vdW-DF3-opt2 gives Pb5Ge3O11 (No. 143) a cell volume per atom of 17.2 Å^3/atom. As measured, it has a volume of 16.95 Å³/atom (298 K, diffraction). r2SCAN+D4 predicts that zinc-blende CdS (F-43m) has a G_iso of 16.7 GPa, an orientation-averaged Young's modulus of 45.9 GPa, an isotropic Poisson's ratio of 0.377, a c11 of 74.1 GPa, a c12 of 56.4 GPa and a c13 of 56.4 GPa. In experiments on CdS (P63mc), the Young's modulus is 42 GPa and the Poisson's ratio is 0.364 (isotropic average of measured elastic constants). In experiments on CdS (hexagonal, P63mc), the shear modulus is 15 GPa (polycrystal, 293 K). PBEsol predicts that Ca3Cr2Si3O12 (No. 230) has a calculated electronic band gap of 2.20 eV. BLYP gives Y3Al5O12 garnet a static dielectric constant ε_0 of 12.9. In experiments on it, the static permittivity is 10.8 (garnet, ceramic). r2SCAN+D4 predicts that tetragonal spinel LiZnNbO4 (P4322) has an a-axis lattice constant of 6.059 Å and a c lattice constant of 8.328 Å. Experiment gives it a = 6.098 Å (tetragonally distorted spinel). revPBE predicts that Li2In2GeS6 (No. 9) has a cell volume per atom of 24.8 Å^3/atom. Experimentally, Li2In2GeS6 (Cc) has a volume of 22.29 Å³/atom (296 K, diffraction). r2SCANh predicts that CaTa4O11 (No. 182) has a calculated direct gap E_g^dir of 5.01 eV. When it is measured, the band gap is 4.4 eV (powder). r2SCAN+rVV10 gives PdCrO2 (No. 166) a spin contribution to the Cr magnetic moment of 2.32 μB. As measured, it has an ordered moment of 2.2 μB (delafossite, single crystal, for Cr, 2 K, single-crystal neutron diffraction).